DFT results

## ScNi2In (P63/mmc)
r²SCAN results
ρ × λ (worst axis): 12.7 ×10⁻¹⁶ Ω m²

## K2PbCd2Te4 (C2/m)
HSE results
computed band gap: 1.74 eV

## WMnP (P21/m)
r²SCAN results
average QTAIM charge of W: 0.79 e
average QTAIM charge of Mn: 0.43 e
average QTAIM charge of P: -1.22 e

## AgIn5S8 (C2)
HSE results
computed band gap: 1.60 eV
lab value: AgIn5S8 (alloy, Fd-3m): band gap = 1.84 eV (ellipsometry)

## Sc6Fe2Ru (Immm)
r²SCAN results
V/N: 19.4 Å³ per atom

## TaNb2C2 (Immm)
r²SCAN results
distance between the nearest niobium and carbon atoms: 2.14 Å
distance between the nearest tantalum and carbon atoms: 2.20 Å

## KBi2Cl8 (Cmmm)
r²SCAN+rVV10 results
minimum Cl–Cl interatomic distance: 2.59 Å
distance between the nearest bismuth and chlorine atoms: 2.72 Å
distance between the nearest potassium and chlorine atoms: 3.32 Å

## Cs3TlNp2Se6 (C2/m)
r²SCAN+rVV10 results
me* (DOS): 13 m0
effective density of states at the conduction band edge at 300 K: 1.2e+21 cm⁻³
energy offset of the next same-spin conduction band: 0.05 eV
hole effective mass mh*: 1.5 m0
density-of-states mass md* for holes: 1.9 m0
NV (300 K): 6.7e+19 cm⁻³